Computed values

Calculations on a neutral missing In atom (v_In) (next to 8 In and 4 Sc) in Sc2In3 (space group P4/m, #83) (30-atom supercell) with r²SCAN+SOC yield a DOS within ~0.4 eV of EF of 0.624 states/eV per atom.

Calculations on a neutral Ti-on-Sb antisite (next to 10 Ti) in Ti10ZnSb5 (space group C2) (32-atom cell, from the pure elements) with LDA (remark: doubtful: it includes the strain energy of another functional's geometry) yield an energy of formation of 2.06 eV.

With r²SCAN+rVV10, we obtain for the (010) surface of HgZn4SeTe4 (space group Cm) (8.6 Å film) an E_vac − E_CBM of 3.56 eV.

With TM, we obtain for the (010) surface of Y3Au2Ge4 (space group C2/m) (8.7 Å film) (remark: doubtful: it includes the strain energy of another functional's geometry) a surface energy σ of 1.26 J/m².

Calculations on a neutral Nb vacancy (next to 5 Cu and 4 Nb) in Nb3Cu (space group P4/nmm) (32-atom cell, Cu-rich) with PBEsol yield an energy of formation of 2.75 eV.

Calculations on an Au-on-Al substitution (Au_Al) in Rh2O3(II)-type Al2O3 (1 in every 16 substituted) with HSE06 yield an energy of substitution of 10.61 eV.

With PBEsol, we obtain for Hf4CN (space group I-4m2, #119) a DOS within ~0.4 eV of EF of 0.461 states/eV per atom.

With optB88-vdW, we obtain for RbTeS2 (space group P1, #1) an electron band mass of 0.81 m0.

Calculations on a (100) slab of V4Fe4Ir5 (space group I4/m, #87) (4.7 Å slab) with PBEsol (remark: doubtful) yield an average nearest-neighbor distance of 2.394 Å, a vertical distance between the film's topmost and bottommost nuclei of 4.578 Å and a shortest interatomic distance d_min of 2.225 Å.

Calculations on a (111) slab of PdIn2 (space group Fm-3m, #225) (7.3 Å slab) with TM (remark: doubtful: it includes the strain energy of another functional's geometry) yield a surface energy σ of 0.99 J/m².

With r²SCAN, we obtain for Ti2CoPdGe2 (space group Amm2) a DOS within ~0.4 eV of EF of 0.583 states/eV per atom, a spin polarization near the Fermi level of -2.32 % and a maximum local spin moment of 1.452 μB.

Calculations on Pd8Cu2In (space group C2/m, #12) with PBEsol yield a Debye temperature from elastic constants of 304.5 K.

Calculations on an In-on-Zn substitution (In_Zn) in MgNi4Zn (space group F-43m, #216) (1 in every 4 substituted) with LDA yield a DOS within ~0.4 eV of EF of 0.979 states/eV per atom.

Calculations on the (110) surface of Ti4Ru5Sn (space group P4/mmm) (6.5 Å film) with HISS (remark: doubtful: it includes the strain energy of another functional's geometry) yield a surface energy σ of 2.79 J/m².

Calculations on a neutral native Te interstitial (Te_i) in As2Te5 (space group C2/m, #12) (supercell size: 35 atoms, chemical potential limit: Te-rich) with HSE06+D3(BJ) (remark: doubtful: it includes the strain energy of another functional's geometry) yield an energy of formation of 1.01 eV.

With HSE06, we obtain for a neutral missing Th atom (v_Th) (6-fold site) in Th3N4 (space group R-3m, #166) (28-atom supercell) a computed HOMO-LUMO gap of 0.000 eV.

With SCAN+rVV10, we obtain for NbW3Mo2 (space group P4/mmm, #123) a DOS within ~0.4 eV of EF of 0.455 states/eV per atom.

With r²SCAN, we obtain for a Bi-on-Ti substitution (Bi_Ti) (6-fold site) in Ti4ZnN3 (space group P6_3/mmc, #194) (x_Bi = 3.12%) a lattice parameter along the a axis of 3.019 Å, a c-axis lattice parameter of 23.25 Å, a mean dopant–neighbour distance over the 6 closest atoms of 2.323 Å and a relative change in volume per atom of 2.274 %.

Calculations on Mo2InGaO8 (space group Imm2) with BEEF-vdW (remark: doubtful: it includes the strain energy of another functional's geometry) yield a formation energy per atom of -1.76 eV per atom.

Calculations on neutral F at an interstitial site (F_i) in GaB2As2Sb (space group Cm, #8) (30-atom supercell) with HSE12s yield a DOS within ~0.4 eV of EF of 0.067 states/eV per atom.

Calculations on Li2OsCl6 (space group R-3, #148) with r²SCAN+D3(BJ) (remark: doubtful: the run may have ended in a false, metastable or unconverged electronic or spin state) yield a DOS within ~0.4 eV of EF of 0.347 states/eV per atom.

With HSE03, we obtain for Ag substituting for Al (site 3 of 4) in NbMoCoAl9 (space group P312) (1 in 27) a DOS within ~0.4 eV of EF of 0.502 states/eV per atom.

With HISS, we obtain for the (001) surface of BaCu2Se2 (space group Pnma) (10.6 Å film) a computed minimum vertical band gap of 1.736 eV. Experiment gives bulk BaCu2Se2 (Pnma) a band gap of 1.8 eV (powder, 295 K, diffuse reflectance).

Calculations on Ti2WCu (space group P4/mmm) with r²SCAN yield a lattice parameter along the a axis of 3.175 Å, a c-axis lattice parameter of 6.025 Å, a mass density of 9.380 g/cm³, an average nearest-neighbor distance of 2.698 Å and a shortest interatomic distance d_min of 2.692 Å.

Calculations on Ga substituting for Si in V3Si (space group C2) (1 in 8) with HSEsol (remark: doubtful: the cell isn't fully relaxed) yield a DOS within ~0.4 eV of EF of 0.474 states/eV per atom.

Calculations on a (10-10) slab of K2MnGeF6 (space group R-3, #148) (3.5 Å slab) with MACE-MPA-0 (machine-learned potential) yield a surface energy σ of 0.25 J/m².

With HSE06, we obtain for a neutral Mg-on-Sn antisite defect (Mg_Sn) (site 1 of 2) in CsRbMgSn (space group Amm2, #38) (relative to the pure elements, supercell of 32 atoms) an energy of formation of 1.93 eV.

With HSE06, we obtain for the (10-10) surface of Pt3Cu2 (space group P-3m1) (9.4 Å film) a WF of 4.91 eV.

With PBEsol, we obtain for Te substituting for Ir in Ba2IrO4 (space group I4/mmm) (1 in 5) an energy of substitution of -0.84 eV.

With PBEsol, we obtain for Ca4GeS5 (space group I4, #79) a directionally averaged hole effective mass (harmonic mean) of 0.591 m0, a modulus of rigidity (Hill average) of 38.56 GPa, a polycrystalline Young's modulus (Hill) of 95.10 GPa, an elastic stiffness constant C11 of 131.0 GPa and an elastic stiffness constant C12 of 31.55 GPa.

With r²SCAN, we obtain for Ba substituting for Ca in Sr5Ca (space group Pmmn) (1 in 4) a lattice parameter along the a axis of 6.216 Å, a cell length b of 12.41 Å, a c-axis lattice parameter of 8.642 Å, a mean dopant–neighbour distance over the 12 closest atoms of 4.339 Å and a relative change in volume per atom of 1.422 %.

With vdW-DF3-opt1, we obtain for a (11-20) slab of AuGa (space group P6_3/mmc, #194) (9.6 Å slab) a WF of 4.62 eV.